DFT (PBE) predicts that the Ni-Ag-Hg compound NiAg2Hg in C2/m has a shortest distance from Hg to its first shell of neighbours of 2.800 Å and a longest distance from Hg to its first shell of neighbours of 3.018 Å.

HSEsol gives BaSrHf2O6 in Fm-3m a calculated band gap of 5.02 eV.

DFT (LDA) predicts that Ti2Pt2GeSi in P-4m2 has a lowest optical phonon at the zone centre (negative if imaginary) of 114.6 cm⁻¹.

DFT (r2SCAN) predicts that Sn2Ge3Si7 in Cm has an energy of formation of 0.12 eV/atom.

PET-OMAD-S+D3(BJ) (machine-learned potential) gives barium zirconium oxide (BaZrO3) in P4mm (8 GPa) a lowest optical phonon at the zone centre (negative if imaginary) of 116.9 cm⁻¹.

DFT (PBEsol) gives gallium aluminum phosphide (GaAl4P5) in Imm2 a calculated smallest direct gap of 1.486 eV.

When PbSe (Fm-3m) is measured, the bulk modulus is 47.9 GPa (rock salt, 298 K, high-pressure neutron powder diffraction). DFT (PBEsol) gives rock-salt PbSe a bulk modulus of 54 GPa.

DFT (r2SCAN) predicts that B2NP in C2/m has a calculated band gap of 0.60 eV.